Simulation summary

Formula	Space group	Case	lab value	Functional	Remark	Calculated energy band gap [eV]
Mg2AlTaO6	R3	-	-	HSE06 hybrid DFT	-	6.09
Sr2RuAlO6	Fm-3m	-	-	WC	not the ground state	0.00
Fe3PtPdNi7	Pmm2	-	-	r2SCAN meta-GGA	-	0.00
SnGeS2Se2	Cm	-1% biaxial strain in the (100) plane	-	DFT-LDA	-	0.25
Ta2Zn2C	R-3m	-	-	r2SCAN+SOC	-	0.00
LiMgIr8Zn2Ga4	I4/mmm	-	-	r2SCAN meta-GGA	-	0.00
low-temperature monoclinic barium bismuthate	P21/c	+3.6% shear strain between [010] and [100]	-	HSE06 hybrid DFT	doubtful: the step to a band edge, which was taken from another method's bands, may not hold here	0.55
ordered W0.75Mo0.25O3	I4mm	-	-	DFT-LDA	-	0.33
Cd3SSe2	P3m1	-	-	HSE12	-	1.85
CoAg	R-3m	+1.6% biaxial strain in the (0001) plane	-	DFT-LDA	-	0.00
PtAg7	Fm-3m	-	-	vdW-DF-cx	-	0.00
Mg2ZrCu4Ge	P4/mmm	-	-	r2SCAN meta-GGA	-	0.00
SrSn3Ti4O12	Amm2	-	-	GW (G0W0@r2SCAN)	-	2.96
hexagonal LiO	P63/mmc	-	optical gap 3.0 eV (powder, 295 K, UV/Vis diffuse reflectance)	AM05	-	2.32
Cr2NiAg	P4/mmm	on the lattice of Cr2NiCu	-	r2SCAN meta-GGA	-	0.00
Nb2Co4Si3	P-3m1	on the lattice of Nb2Co4Al3	-	HSE06 hybrid DFT	-	0.00